Crystal & Space group & Case & Theory & Remark & Result & experiment \\
\hline
tetragonal yttrium dicarbide & - & [110] axis strained uniaxially by -1% & GGA-PBEsol & - & volume 13.3 Å³ per atom & unstrained YC2 (I4/mmm): volume = 13.95 Å³/atom (diffraction) \\
Ta$_{2}$Co$_{3}$Ag$_{2}$ & R3m & - & r2SCAN meta-GGA & - & net magnetic moment 0.71 μB per atom & - \\
Nb$_{2}$Ag & Cmmm & - & PBEsol+SOC & - & density of states within about 0.2 eV of the Fermi level 0.913 states/eV per atom & - \\
ordered Cs$_{1.5}$K$_{0.5}$AgSb & Pm & - & GGA-PBEsol & doubtful & static dielectric constant 12.4 & - \\
GeH3F & P21/c & - & rev-vdW-DF2 & - & computed band gap 5.37 eV & - \\
Mn$_{5}$B$_{6}$ & Cmmm & in the ferromagnetic phase & GGA-PBEsol & - & density of states within about 0.4 eV of the Fermi level 0.616 states/eV per atom; spin polarisation near the Fermi level 13.35 %; shear modulus (Hill average) 180.6 GPa; Young's modulus (Hill average) 444.0 GPa; largest spin moment on one atom 1.600 μB; Poisson's ratio (Hill average) 0.229 & - \\
BaHSI & P6$_{3}$mc & - & PBEsol+D3(BJ) & doubtful: it includes the strain energy of another functional's geometry & formation energy -1.48 eV per atom & - \\
CrNiF$_{6}$ & R-3 & - & DFT-LDA & doubtful: it includes the strain energy of another functional's geometry & formation energy -2.15 eV per atom & - \\